AM05 gives LiGaS2 (Amm2) (remark: doubtful: it includes the strain energy of another functional's geometry) an energy relative to the I-42d order of 132.7 meV/atom.

PET-OMat-S (machine-learned potential) predicts that Nb$_5$Mn$_4$Rh (#123) has a volume of 14.8 Å³ per atom.

DFT-LDA predicts that Cs$_2$PdCdBr$_6$ (#139) (remark: doubtful: it includes the strain energy of another functional's geometry) has a formation energy of -1.30 eV per atom.

r2SCAN meta-GGA gives In2GaAlP4 (R3m) (+1.6% biaxial strain in the (0001) plane) an electron effective mass of 0.14 electron masses.

HSE06 hybrid DFT gives Fe$_2$Te (#63) (in the unit cell of Ni$_2$Te) a density of states within about 0.2 eV of the Fermi level of 0.316 states/eV per atom, a spin polarisation near the Fermi level of 9.42 % and a largest spin moment on one atom of 3.069 μB.

SevenNet-0 (machine-learned potential) gives MgCd$_2$HgTe$_4$ (#156) (P3m1 atomic arrangement with 30% mixed pairs) a volume of 36.1 Å³ per atom.

HSE06 hybrid DFT predicts that a sheet of CoCrS2Br2 (+2% uniaxial strain along a shortest lattice vector, other dimensions held) has a computed band gap of 1.40 eV.

DFT (PBEsol) predicts that Ir$_2$AgCuAl$_6$ (#156) has a formation energy of -0.46 eV per atom.

r2SCAN+rVV10 predicts that Rb$_2$LiMnH$_6$ (#164) has an electron effective mass of 1.44 electron masses.

DFT (PBEsol) gives Mo2As2P (Imm2) (Imm2 order with 30% unlike pairs) a volume of 16.6 Å³ per atom.

PET-OMat-S (machine-learned potential) gives Sr$_3$Ag$_2$Zn$_2$P$_4$ (#164) a bulk modulus of 58 GPa.

DFT (PBEsol) gives Sc$_2$Ni$_2$Se$_7$ (#227) a volume of 19.8 Å³ per atom.

PBEsol+DMFT predicts that Ti2ZnO (Cmcm) has a computed band gap of 0.00 eV.

SCAN+rVV10 gives SiGe4C3 (I-42m) (+1.5% biaxial strain in the (100) plane) a volume of 14.3 Å³ per atom.

BEEF-vdW predicts that LaCu2Ga (P63/mmc) (remark: doubtful) has a density of states within about 0.2 eV of the Fermi level of 0.925 states/eV per atom.

HSE06+D3 predicts that C$_{10}$H$_{10}$O$_4$S$_2$ (#2) (under an applied pressure of 8 GPa) has a lattice constant a of 4.895 Å, a lattice constant b of 6.390 Å, a lattice constant c of 6.800 Å, a density of 2.117 g/cm³, a mean distance to the nearest neighbour of 1.169 Å and a shortest distance from H to its first shell of neighbours of 1.028 Å. In experiments on C10H10O4S2 (P-1), a = 5.563, b = 6.931, c = 7.617 Å (single crystal, 296 K, single-crystal X-ray diffraction, on the paper's own axes).